Calculated properties

β-tin germanium (space group I4_1/amd) by PET-OMAD-S (machine-learned potential) → atomic volume 18.3 Å3/atom [experimental value: Ge (Fd-3m): volume 22.64 Å³/atom (298 K, diffraction)]
ordered InP0.75As0.25 (space group Amm2) by r2SCAN → atomic volume 26.4 Å3/atom
ordered Mg0.6Zn0.4O (space group R-3m) by vdW-DF-cx → atomic volume 9.7 Å3/atom
scandium ruthenium aluminum oxide Sc2RuAlO6 (space group C2/m), pressure: 12 GPa by PET-OMat-S (machine-learned potential) → atomic volume 10.6 Å3/atom
ordered Sn0.5Ge0.5O2 (space group P2_1/c), -0.5% (001) biaxial strain by PET-MAD-S 1.6 (machine-learned potential) → atomic volume 10.6 Å3/atom
strontium cobalt manganese oxide Sr2CoMnO5 (space group P4/mmm), -1.2% uniaxial strain parallel to [001] by MACE-MPA-0 (machine-learned potential) → atomic volume 13.0 Å3/atom
barium tantalum titanium oxide Ba3TaTi2O9 (space group Cmmm), +0.5% uniaxial strain parallel to [001] by SevenNet-l3i5 (machine-learned potential) → atomic volume 13.6 Å3/atom
SbGaAs2 (space group Pm) by PET-OMAD-S (machine-learned potential) → atomic volume 26.6 Å3/atom
ordered Mg0.5Zn0.5O (space group P3m1), -3% uniaxial strain parallel to [0001] by PET-MAD-S 1.6 (machine-learned potential) → atomic volume 11.7 Å3/atom
yttrium scandium indium nitride YSc2InN4 (space group Pmm2), -2% (001) biaxial strain by rSCAN → atomic volume 12.2 Å3/atom
rock-salt lead telluride by PBEsol → atomic volume 33.2 Å3/atom [experimental value: volume 33.90 Å³/atom (diffraction)]
ordered Ga0.25In0.75N (space group P-43m) by PBEsol → atomic volume 14.4 Å3/atom
intermetallic PtPdNi2 (space group Cm), NSP calculation by LDA → atomic volume 12.3 Å3/atom
ordered Zr0.5Ti0.5O2 (space group P2_1/c) by r2SCAN → atomic volume 11.6 Å3/atom
scandium oxide (Sc2O3) (space group R3m), +1% uniaxial strain parallel to [1-100] by PBEsol → atomic volume 12.1 Å3/atom [experimental value: unstrained Sc2O3 (Ia-3): volume 11.80 Å³/atom (diffraction)]
NbSSe (space group R3m), -0.8% (0001) biaxial strain by GFN1-xTB (tight binding) → atomic volume 16.2 Å3/atom
1:2 ordered perovskite barium magnesium niobate, -2.4% uniaxial strain parallel to [0001] by SevenNet-l3i5 (machine-learned potential) → atomic volume 14.1 Å3/atom [experimental value: unstrained Ba3MgNb2O9 (P-3m1): volume 13.65 Å³/atom (diffraction)]
tin dioxide (SnO2) (space group Fd-3m) by revPBE → atomic volume 29.7 Å3/atom [experimental value: SnO2 (P42/mnm): volume 11.91 Å³/atom (diffraction)]
chalcopyrite copper gallium diselenide (space group I-42d), pressure: 2 GPa by r2SCAN → atomic volume 21.2 Å3/atom [experimental value: CuGaSe2 (I-42d) at ambient pressure: volume 21.76 Å³/atom (293 K, diffraction)]
InBN2 (space group P3m1) by PBEsol → atomic volume 10.4 Å3/atom
ordered AlP0.25As0.75 (space group Pmm2), +3% (001) biaxial strain by r2SCAN+D3(BJ) → atomic volume 22.7 Å3/atom
Cd4SeTe3 (space group P3m1), +1% biaxial strain in the (0001) plane by MACE-MPA-0 (machine-learned potential) → atomic volume 35.7 Å3/atom
tetragonal zirconium oxysulfide by MACE-MPA-0 (machine-learned potential) → atomic volume 13.9 Å3/atom [experimental value: ZrOS (P213): volume 15.40 Å³/atom (diffraction)]
copper zinc indium antimonide CuZnInSb2 (space group Pmmm), pressure: 1.5 GPa by PBE → atomic volume 23.0 Å3/atom